Computed values

Mg3In2Sn3 (Immm, #71) | SG4 | volume: 23.6 Å^3/atom
MnPb4 (Fmmm, #69), -1% biaxial strain in the (001) plane | CHGNet 0.3.0 (machine-learned potential) (remark: not the ground state) | volume: 30.7 Å^3/atom
Cu9In2Ge (P4/mmm, #123), -1% biaxial strain in the (110) plane | r²SCAN | volume: 13.2 Å^3/atom
YbPt5 (P6/mmm, #191), +0.8% uniaxial strain along [0001] | r²SCAN | volume: 18.0 Å^3/atom
Ir3Zn2 (R-3m, #166) | PBEsol | volume: 13.8 Å^3/atom
Tl2GeSe3 (P-1, #2) | PBEsol | volume: 28.2 Å^3/atom
SC16 GaAs (Pa-3, #205) | r²SCAN | volume: 21.1 Å^3/atom [lab value: GaAs (F-43m): volume 22.59 Å³/atom (diffraction)]
RbTe (Pbam), +2.4% uniaxial strain along [100] | PBEsol | volume: 38.5 Å^3/atom